Simulation summary

magnesium zinc oxide Mg₂Zn₃O₅ [R3m, no. 160]
functional: GGA-PBEsol
lattice parameter a: 3.230 Å
c-axis lattice parameter: 39.41 Å
mass per unit volume: 4.543 g cm⁻³
mean nearest-neighbour distance: 1.972 Å
smallest first-neighbour distance of zinc: 1.972 Å
distance from Zn to its farthest first-shell neighbor: 1.982 Å

barium calcium fluoride BaCaF₄ [R3̄m, no. 166], (112̄0)-plane biaxial strain: +1.5%
functional: GGA-PBEsol
CBM effective mass: 0.50 m_0

hafnium titanium silicide HfTiSi₄ [Amm2, no. 38], +1.5% [100] uniaxial strain
functional: GGA-PBEsol
volume: 15.1 Å³/atom

LaBiAl2O6 [I-42m]
functional: GGA-PBE
remark: doubtful: it includes the strain energy of another functional's geometry
formation enthalpy: -2.57 eV per atom

tungsten molybdenum oxide WMoO₆ [P2₁, no. 4], +2% [100] uniaxial strain
functional: GGA-PBEsol
remark: doubtful
reciprocal of the direction-averaged inverse hole effective mass: 1.892 m_0

silver copper chloride AgCuCl₂ [P3m1, no. 156], under 4 GPa
functional: GGA-PBE
volume: 20.9 Å³/atom

Tl₃Br₂I [P6̄m2, no. 187]
functional: HSE06@PBE
computed Eg^dir: 2.177 eV

intermetallic NiIn₃ [P6₃/mmc, no. 194]
functional: PET-OMat-S (machine-learned potential)
remark: doubtful: it relaxed to a cell whose proportions differ from the given one's by over 8%
volume: 24.3 Å³/atom

TiSnS₂Se₂, free-standing 2D crystal
functional: DFT-LDA
average DOS within approximately ±0.2 eV of the Fermi level: 0.204 states/eV per atom

Sn₃S₂Se₄ [Cm, no. 8]
functional: HSE06@PBE
computed Eg^dir: 1.491 eV

intermetallic MgBe₄Au₃ [R3, no. 146]
functional: MACE-MPA-0 (machine-learned potential)
polycrystalline shear modulus in the Voigt-Reuss-Hill approximation: 27.59 GPa
E_Hill: 77.32 GPa
elastic stiffness constant C11: 172.1 GPa
elastic stiffness constant C12: 125.5 GPa
elastic stiffness constant C13: 101.6 GPa
elastic stiffness constant C33: 172.2 GPa

BeMg3S3Se [R3m]
functional: PET-OMAD-S (machine-learned potential)
minimum optical phonon frequency ω_min at the Γ point (imaginary modes negative): 36.78 1/cm

copper nickel titanium sulfide Cu₂NiTi₃S₈ [R3̄m, no. 166], (0001)-plane biaxial strain: +0.8%
functional: DFT-LDA
total magnetic moment per atom: 0.00 Bohr magnetons per atom

gallium selenide GaSe, free-standing 2D crystal, uniaxial strain of +1.6% parallel to the shortest primitive vector
functional: GGA-PBEsol
minimum optical phonon frequency ω_min at the Γ point (imaginary modes negative): 53.08 1/cm

Cd₅S₂SeTe₂ [R3m, no. 160], +2% biaxial strain in (0001), no Poisson relaxation
functional: MACE-MPA-0 (machine-learned potential)
energy relative to the unstrained structure: 6.945 meV atom⁻¹
avg. in-plane stress (+ = tension): 1.697 GPa

titanium molybdenum nitride TiMo₃N₄ [P2/m, no. 10], (001)-plane biaxial strain: +1.6%
functional: r²SCAN
volume: 10.1 Å³/atom

ZrO2 [Pca21], -0.5% biaxial strain in the (001) plane
functional: GGA-PBE
computed E_gap: 3.74 eV
measured: unstrained ZrO2 (P21/c): band gap 5.5 eV

Pd₃Co₃GeSi₂ [P6̄, no. 174], ferromagnetically ordered
functional: GGA-PBE
total magnetic moment per atom: 0.24 Bohr magnetons per atom

Y₂Se₂Te [I4̄m2, no. 119]
functional: GGA-PBE
formation enthalpy: -1.53 eV per atom

HfMo2N3 [Immm]
functional: GGA-PBEsol
mass per unit volume: 10.81 g cm⁻³
mean nearest-neighbour distance: 2.130 Å
lattice parameter a: 3.047 Å
b-axis length: 4.331 Å
c-axis lattice parameter: 9.599 Å
Mo-site bond length averaged over the 6 nearest neighbours: 2.227 Å

FeNiB2 [Imma], +4.5% biaxial strain in the (001) plane, other dimensions held
functional: DFT-LDA
average DOS within approximately ±0.2 eV of the Fermi level: 0.540 states/eV per atom
spin polarisation of the electronic states near the Fermi level: -46.28 %
largest on-site spin moment: 0.801 Bohr magnetons

ReMoO6 [P4/mmm]
functional: rev-vdW-DF2
computed E_gap: 0.00 eV

W₂GeSi₃ [Cmmm, no. 65], -1% [100] uniaxial strain
functional: GGA-PBEsol
lattice parameter a: 6.394 Å
b-axis length: 15.83 Å
c-axis lattice parameter: 3.238 Å
mass per unit volume: 10.63 g cm⁻³
mean nearest-neighbour distance: 2.612 Å
smallest first-neighbour distance of tungsten: 2.602 Å

gadolinium scandium oxide GdScO₃ [P3m1, no. 156]
functional: r²SCAN
largest on-site spin moment: 6.745 Bohr magnetons